Calculated properties

With r²SCAN+D3(BJ), we obtain for monoclinic NO2 [No. 14] (remark: doubtful) an average volume per atom of 12.7 Å3/atom. In the lab, it shows a volume of 13.54 Å³/atom (228 K, diffraction).
Calculations on Mo6Ta [No. 166] with r²SCAN+D3(BJ) yield an average volume per atom of 15.7 Å3/atom.
With PBEsol, we obtain for Cu2Ga2LaZr [No. 187] an elastic constant C33 of 122.3 GPa, an elastic constant C44 of 41.60 GPa, an isotropically averaged Drude plasma energy of 2.892 eV, an ωp (basal plane) of 3.135 eV, a ρ × λ (directional average) of 16.78 10⁻¹⁶ Ω m² and a bulk resistivity × MFP, basal plane of 17.70 10⁻¹⁶ Ω m².
Calculations on Fe3Mn2 [No. 69] with PBEsol+DMFT yield a largest screened d-shell local moment in the paramagnetic phase of 1.656 μB and a largest instantaneous d-shell moment m_inst of 2.289 μB.
Calculations on SiTi [No. 123] with r2SCAN yield a calculated density of 4.155 g/cm3, a mean nearest-neighbor separation of 2.722 Å, an a of 2.763 Å, a cell parameter along the c axis of 11.93 Å and a Si-site bond length averaged over the 12 nearest neighbours of 2.730 Å. In experiments on SiTi (yeite, FeB type, Pnma), the density is 4.24 g/cm³ (single crystal, calculated from EBSD cell and empirical formula).
Calculations on C4Hf2TaV3 [No. 5] with PET-MAD-S 1.6 (machine-learned potential) yield a transverse elastic wave velocity in the polycrystal of 3.499 km s⁻¹ and a Debye temperature from elastic wave velocities of 498.5 K.
With LDA, we obtain for MgHfPtZn [F-43m] (+0.75% biaxial strain in the (001) plane) an average volume per atom of 16.1 Å3/atom.
Calculations on Cd2Cu4GeS8Si [No. 6] with PBEsol+D3(BJ) yield an electron effective mass m* of 0.14 m_e.